Calculated properties

Within LDA, the (010) surface of PbSnS2 in C2/m (4.1 Å film) (remark: doubtful: it includes the strain energy of another functional's geometry) is found to have a surface energy of 0.3 J/m².
An Ag atom occupying an Ir lattice site (4-fold site) in B2 Ir5 Mg2 Ti1 in P4/mbm, #127 (1-in-20 replacement) was studied in r2SCAN, where its density of states within about 0.4 eV of the Fermi level equals 0.193 states/eV per atom.
A vanadium atom occupying a Ti lattice site in Nb3 S6 Ti1 in P6₃22, #182 (1-in-4 replacement) was studied in r2SCAN, where its density of states within about 0.4 eV of the Fermi level equals 0.252 states/eV per atom, its spin polarisation near the Fermi level equals 80.38 %, its net spin moment of the cell equals 5.072 μB and its largest spin moment on one atom equals 1.898 μB.
Within HSE06, the neutral Sn self-interstitial in In3 Sn5 in Pmmm, #47 (calculated in a cell of 32 atoms) is found to have a density of states within about 0.4 eV of the Fermi level of 0.451 states/eV per atom.
Ti substituting for Ta in Li2TaNbO6 in R3 (1 in 4) was studied in PBEsol, where its net spin moment of the cell equals 1 μB and its largest spin moment on one atom equals 0.141 μB.
K2 Li2 Sn1 Te4 in Fmm2, #42 was studied in r2SCAN (remark: doubtful: it includes the strain energy of another functional's geometry), where its formation energy equals -1.0 eV per atom.
Within HSE06, B2 Ba2 Ni1 O6 (100) in C2/m, #12 (12.3 Å thick film) is found to have a magnetic moment of 0.2 μB per atom.
The (010) surface of Cd2P3I in C2/c (9.3 Å film) was studied in HSE06, where its calculated smallest direct gap equals 0.811 eV. In experiments on bulk Cd2P3I (Cc), the band gap is 1.83 eV.
Within r2SCAN, Bi1 Pt2 Sn1 (100) in Pmmn, #59 (8.4 Å thick film) is found to have a mean distance to the nearest neighbour of 2.705 Å, a distance between the film's outermost nuclei of 6.519 Å and a shortest distance between two atoms of 2.668 Å.
A Ge atom occupying an Al lattice site (site 2 of 3) in Al3 Ga2 N2 P3 in P1, #1 (1-in-9 replacement) was studied in r2SCAN, where its lattice constant a equals 3.545 Å, its lattice constant b equals 4.890 Å, its lattice constant c equals 9.648 Å, its mean distance from the doped site to its nearest neighbour equals 1.965 Å and its change in volume per atom equals -0.286 %.
A Ga atom occupying a Cd lattice site in double perovskite Ba₂CdWO₆ in Fm3̄m, #225 (1-in-4 replacement) was studied in LDA (remark: doubtful: it includes the strain energy of another functional's geometry), where its substitution energy equals 0.0 eV.
Within PBEsol, a (100)-cut slab of Ir1 La1 Sn3 (approximately 10 Å thick, indexed in the unit cell of the ordered structure) is found to have a lattice constant a of 4.758 Å, a lattice constant b of 10.90 Å, a mean distance to the nearest neighbour of 2.735 Å and a height between the outermost atoms of 7.932 Å.
Within vdW-DF2, Cu1 Ga1 Se4 Zn2 in R3m, #160 is found to have a density of states within about 0.4 eV of the Fermi level of 0.221 states/eV per atom.
Within PBEsol, As1 Sc1 Y1 in P4/nmm, #129 is found to have a density of states within about 0.2 eV of the Fermi level of 0.766 states/eV per atom.
Within HSE06, V substituting for Hf in HfO2 in P42/nmc (25% V) is found to have a lattice constant a of 3.533 Å, a lattice constant c of 5.216 Å and a mean distance from the doped site to its 4 nearest neighbours of 1.808 Å.
Ag8 P1 (110) in I4/mmm, #139 (12.1 Å thick film) was studied in r2SCAN, where its mean distance to the nearest neighbour equals 2.766 Å, its distance between the film's outermost nuclei equals 10.09 Å and its shortest distance between two atoms equals 2.641 Å.
Within HSE06, C5 Hf2 Nb1 Ta2 (001) in I4/mmm, #139 (11.2 Å thick film) (remark: doubtful) is found to have a work function of 3.4 eV.
Within HSE06, Cd3 Mg2 Se3 Te2 in R3m, #160 is found to have a calculated band gap of 1.2 eV.
A Si atom occupying a Cr lattice site in Cr1 Ir3 in Pm3̄m, #221 (1-in-8 replacement) was studied in r2SCAN+rVV10 (remark: doubtful: it includes the strain energy of another functional's geometry), where its substitution energy equals 0.3 eV.
La2 Pd5 Pt7 Sb2 in Fmm2, #42 was studied in r2SCAN, where its formation energy equals -0.6 eV per atom.
Within HSE06, As1 Cu1 Ga2 Te2 (100) in I4̄m2, #119 (4.2 Å thick film) is found to have an ionization energy of 4.6 eV.
Mo substituting for Ta in TaNi3 in P63/mmc (1 in 6) was studied in optB88-vdW, where its density of states within about 0.4 eV of the Fermi level equals 0.609 states/eV per atom.
Within mBEEF, Pt2 Te1 (0001) in P6₃/mmc, #194 (8.7 Å thick film) (remark: doubtful: it includes the strain energy of another functional's geometry) is found to have a surface energy of 1.9 J/m².
Within optB88-vdW, Rb substituting for Sr in SrCa3O4 in Pm-3m (1 in 8) is found to have a net spin moment of the cell of 1 μB and a largest spin moment on one atom of 0.154 μB.
A neutral Ta antisite on the Sn site in Sn1 Ta1 Ti2 in P4₂/mmc, #131 (32-atom supercell, referenced to the pure elements) was studied in r2SCAN, where its formation energy equals 0.3 eV.
Within MACE-MPA-0+D3(BJ) (machine-learned potential), the (100) surface of SrSeO3 in Pnma (18.7 Å film) is found to have a surface energy of 0.5 J/m².
As2 K2 Pb1 Sn1 (112̄0) in P3m1, #156 (10.5 Å thick film) was studied in TM (remark: doubtful: it includes the strain energy of another functional's geometry), where its surface energy equals 0.5 J/m².
Within r2SCAN+rVV10, a Fe atom occupying a Mn lattice site in C1 In1 Mn1 Mo1 in P3̄m1, #164 (1-in-8 replacement) is found to have a density of states within about 0.4 eV of the Fermi level of 0.482 states/eV per atom, a spin polarisation near the Fermi level of -17.57 %, a net spin moment of the cell of 19.03 μB and a largest spin moment on one atom of 2.711 μB.
The neutral Pt vacancy (site 3 of 4) in Al1 Pt9 Sn2 in P4/mmm, #123 (calculated in a cell of 24 atoms) was studied in r2SCAN, where its mean outward shift of the defect site's first shell of neighbours equals -0.025 Å and its largest shift of a host atom equals 0.047 Å.
Within r2SCAN+D3(BJ)-ATM, a 2D sheet of Bi1 Ga1 Sb2 Te6 in Cm, #8 (layer count 3) is found to have a cleavage energy of 0.3 J/m².
IrCo2Al in P4/mmm was studied in r2SCAN, where its calculated band gap equals 0.0 eV.
Within r2SCAN, Al3 Ga2 Pt1 Sc3 in P6̄2m, #189 is found to have a lattice constant a of 6.677 Å and a lattice constant c of 4.109 Å.